Calculated properties

CuAu-ordered Ga2AsP, -3% biaxial strain in the (001) plane; GW (G₀W₀@LDA); calculated Eg^dir 1.774 eV [lab value: GaP0.5As0.5 (alloy, F-43m): smallest direct gap 2.04 eV (polycrystal, 1e+17 carriers per cm³, 300 K, electroreflectance)]
Ga3AlN4 (space group Pm), at 16 GPa; PBE; calculated Eg^dir 2.919 eV [lab value: Ga3AlN4 (alloy, P63mc): band gap 3.95 eV (film, 106 nm, 300 K, spectroscopic ellipsometry)]
Zn8SSe4Te3 (space group P3m1); PBE; calculated Eg^dir 0.318 eV
chalcopyrite AgAlSe2; HSE06; calculated Eg^dir 2.253 eV [lab value: band gap 2.55 eV]
3R-WS2; r2SCAN; calculated Eg^dir 2.007 eV [lab value: smallest direct gap 2.06 eV (3R, 77 K, A exciton transition energy, exciton binding not added)]
GeSi3 (space group Imm2); PBEsol; calculated Eg^dir 0.505 eV
GaAlSb2 (space group Cm); r2SCAN; calculated Eg^dir 0.930 eV
RbYS2 (space group R-3m), +1% biaxial strain in the (11-20) plane; HSE06@PBE; calculated Eg^dir 4.109 eV
CdZnCl4, free-standing 2D crystal, +1% biaxial strain in its plane; HSE06@PBE; calculated Eg^dir 5.350 eV
TaNbO5 (space group C2/m); r2SCAN; calculated Eg^dir 2.285 eV
SnGeO4 (space group Cmmm); rSCAN; calculated Eg^dir 1.862 eV
SiGe (space group P3m1); PBE; calculated Eg^dir 1.029 eV
Pb2TiSnO6 (space group Pmm2); HSE06; calculated Eg^dir 3.400 eV
SnSi3O8 (space group P3m1); HSE06; calculated Eg^dir 5.054 eV
Al4PAs2Sb (space group Pmm2), on the lattice of Ga4PAs2Sb; PBEsol; calculated Eg^dir 0.635 eV
Cd2ZnS3 (space group P3m1); GW (G₀W₀@PBE); calculated Eg^dir 2.134 eV
MgSeO4 (space group Cmcm), +3% biaxial strain in the (001) plane, other dimensions held; HSE06@PBE; calculated Eg^dir 4.818 eV
Ba2LaSbO6 (space group R-3), +1.5% shear strain between [1-100] and [11-20]; HSE06@PBE (remark: doubtful: the k-points may have missed a band edge, or a crossing of bands); calculated Eg^dir 6.021 eV
Hf3ZrO8 (space group Amm2), +5.4% shear strain between [010] and [100]; PBE0; calculated Eg^dir 6.501 eV
In3AlSb2As2 (space group C2), +0.8% biaxial strain in the (100) plane; HSE06; calculated Eg^dir 0.515 eV
Cd4Se3Te (space group Cm), +2.25% shear strain between [010] and [100]; HSE06@PBE; calculated Eg^dir 1.039 eV
Cd2SeTe (space group P3m1), +1.5% biaxial strain in the (0001) plane; HSE06; calculated Eg^dir 1.056 eV
NaAgB2Se4 (space group I422); PBEsol; calculated Eg^dir 1.039 eV
GeS (space group R3m), -2% uniaxial strain along [0001]; PBEsol0 (remark: doubtful: the step to a band edge, which was taken from another method's bands, may not hold here); calculated Eg^dir 0.599 eV [lab value: unstrained GeS (Pnma): smallest direct gap 1.7 eV (single crystal, 20 K, photoreflectance)]